{"formula": "ScNbP₂Br₂", "sg": "Pm", "case": "freestanding sheet, 1 ML", "xc": "HSE03", "remark": "doubtful", "electron affinity [eV]": 4.51}
{"formula": "MnCo₂Ni", "sg": "Pmm2", "case": "(110) slab, film 6.1 angstroms in thickness", "xc": "DFT (PBE)", "work function [eV]": 4.73}
{"formula": "double perovskite Ba₂MgWO₆", "case": "tantalum substituting for tungsten, 1 in every 4 substituted", "xc": "DFT (PBE)", "substitution energy [eV]": -0.18}
{"formula": "CsRbKCrF6", "sg": "F-43m", "case": "neutral Cs-on-Rb antisite, 40-atom cell", "xc": "DFT (PBEsol)", "net spin moment of the cell [μB]": 12, "largest spin moment on one atom [μB]": 2.349}
{"formula": "Li₂Sn₅", "sg": "P4/mbm", "case": "(100) slab, film 10.2 angstroms in thickness", "xc": "DFT (r2SCAN)", "remark": "doubtful: it includes the strain energy of another functional's geometry", "surface energy [J/m2]": 0.52}
{"formula": "WMo₃Se₂Te₆", "sg": "P3m1", "case": "arsenic substituting for tellurium (site 4 of 6), 1 in every 18 substituted", "xc": "DFT-LDA", "calculated gap between filled and empty levels [eV]": 0.000}
{"formula": "ScCu₂AlO₄", "sg": "C2/m", "case": "(010) slab, film 7.6 angstroms in thickness", "xc": "DFT-LDA", "calculated smallest direct gap [eV]": 2.011}
{"formula": "In2AlGaSe4", "case": "sheet", "xc": "PBEsol+D3(BJ)", "ionization potential [eV]": 5.35}
{"formula": "La2PbSnO6", "sg": "R-3", "case": "In substituting for Pb, 1 in 4", "xc": "PBE+D3(BJ)", "net spin moment of the cell [μB]": 0.998, "largest spin moment on one atom [μB]": 0.324}
{"formula": "Sn2SiGeO8", "sg": "Immm", "xc": "DFT (r2SCAN)", "lattice constant a [Å]": 6.002, "lattice constant b [Å]": 6.351, "lattice constant c [Å]": 6.479}
{"formula": "ZnSnO₃", "sg": "C2/m", "case": "(100) slab, film 10.4 angstroms in thickness", "experiment": "bulk ZnSnO3 (R-3): optical gap = 3.7 eV (at an unstated temperature, by optical absorption)", "xc": "HSE06@PBE", "calculated smallest direct gap [eV]": 3.305}
{"formula": "alpha-Pb₃V₂O₈", "xc": "hybrid DFT (HSE06)", "calculated widest gap near the Fermi level [eV]": 3.961, "calculated gap between filled and empty levels [eV]": 3.961}
{"formula": "CsKTl₂O₂", "sg": "P1̄", "xc": "DFT (r2SCAN)", "lattice constant a [Å]": 7.195, "lattice constant b [Å]": 7.408, "lattice constant c [Å]": 7.420, "density [g/cm³]": 6.377, "mean distance to the nearest neighbour [Å]": 2.493, "shortest distance between two atoms [Å]": 2.336}
{"formula": "Ta₂NbV₃N₆", "sg": "P6̄", "xc": "WC", "calculated band gap [eV]": 0.00}
{"formula": "CaSi2", "case": "(11-20) film, about 12 Å thick, with Ba for the outermost Ca", "xc": "PBEsol+D3(BJ)", "density of states within about 0.2 eV of the Fermi level [states/eV per atom]": 0.255}
{"formula": "VCrCSi", "sg": "R3m", "case": "tantalum substituting for vanadium, 14.3% Ta doping", "xc": "DFT (r2SCAN)", "density of states within about 0.4 eV of the Fermi level [states/eV per atom]": 0.571, "spin polarisation near the Fermi level [%]": 3.33, "net spin moment of the cell [μB]": 17.17, "largest spin moment on one atom [μB]": 2.718}